DFT results

Compound & Space group & System & Method & Remark & Result & experiment \\
\hline
(0001) face of β-Si$_{3}$N$_{4}$ bearing 6.0 NH$_{2}$ and 6.0 NH per 100 Å² & - & reaction N-SiH2I* + NH2 → N-SiH2(NH2)* + I (ligand's substitution by a radical; following N-H* + SiH2I2 → N-SiH2I* + HI; the grafted Si is bonded to one NH of the surface), cell area 1.50 nm² & r2SCAN+rVV10 & - & zero-point correction to the adsorption energy before reaction 0.02 eV; zero-point correction to the reaction energy (from the separated reactants to the separated products) 0.18 eV & - \\
tantalum oxide Ta$_{3}$O$_{8}$ & Pmma & - & rev-vdW-DF2 & open d shells are described poorly without a U & volume 13.6 Å³ per atom & volume 13.02 Å³/atom (diffraction) \\
5-layer stack of MoS2 in AbA CaC BcB CbC BcB stacking & - & sites labeled bottom to top, uppercase for anions and lowercase for cations & rev-vdW-DF2 with spin-orbit coupling & not checked against measurements & conduction band minimum relative to the vacuum above (at 0.53 of the way from Γ to K) -4.592 eV; share of the conduction band minimum on layer 1 from the bottom 3 %; share of the conduction band minimum on layer 2 from the bottom 13 %; share of the conduction band minimum on layer 3 from the bottom 37 %; share of the conduction band minimum on layer 4 from the bottom 32 %; share of the conduction band minimum on layer 5 from the bottom 15 % & - \\
substitutional Si on the Al site at the Σ3 (111)[1$\bar{1}$0] symmetric tilt grain boundary of CsCl-type NiAl & - & on an Al site at a distance of 1.8 Å from the grain boundary plane, 1 solute atom per 0.57 nm² of boundary & r2SCAN & not checked against measurements & segregation energy from a substitutional site in bulk NiAl (negative if bound) -0.17 eV & - \\